Formula; Symmetry; System; Functional; Volume [Å3/atom]; measured
tetragonal AlCu4Lu5; No. 123; -; PET-OMat-S (machine-learned potential); 19.9; -
orthorhombic Re3TaTi; No. 42; at 5 GPa; DFT (PBEsol); 15.0; -
trigonal ScGaIn4N6; No. 143; -; AM05; 14.8; -
Ba3Ag2P4; C2/m; -; optPBE-vdW; 25.9; -
orthorhombic beryllium silicon nitride; -; -1.6% uniaxial strain parallel to [010]; r2SCAN meta-GGA; 8.3; unstrained BeSiN2 (Pna21): volume = 8.36 Å³/atom (diffraction)
tetragonal ZnSnPbSe3; No. 107; -; DFT (PBEsol); 25.0; -
monoclinic C10H10Br4; No. 14; at 2 GPa; MACE-MPA-0+D3(BJ) (machine-learned potential); 12.3; C10H10Br4 (P21/c) at ambient pressure: volume = 12.87 Å³/atom (298 K, diffraction)
tetragonal Al6CuCoPt4; No. 139; (001)-plane biaxial strain: -1%; PET-OMAD-S (machine-learned potential); 13.5; -